DFT results

compound, space group, system, experiment, theory, remark, result
Pt, Fm-3m, "(001) surface, 5.9 Å film", Pt (Fm-3m): mean surface energy 2.28 J/m² (at the melting point), GGA-PBE, doubtful: it includes the strain energy of another functional's geometry, surface energy γ 1.81 J/m²
SnPb3Te2Se2, -, sheet, -, HSE06@PBE, -, theoretical energy gap 1.13 eV
A15 Mo3Al, Pm-3n, -, -, EAM (force field), -, cell volume per atom 16.5 Å3/atom
ReSTe, F-43m, -, "volume 21.11 Å³/atom (296 K, diffraction)", GGA-PBE, -, cell volume per atom 21.9 Å3/atom